[HSE06] GaNiIrSc (P6_3mc, hexagonal): calculated VBM–CBM gap = 0.00 eV
[r2SCAN] double perovskite WCa3O6, 1.5 GPa: calculated VBM–CBM gap = 3.61 eV [experiment: WCa3O6 (P21/c) at ambient pressure: band gap = 3.6 eV (powder, diffuse reflectance)]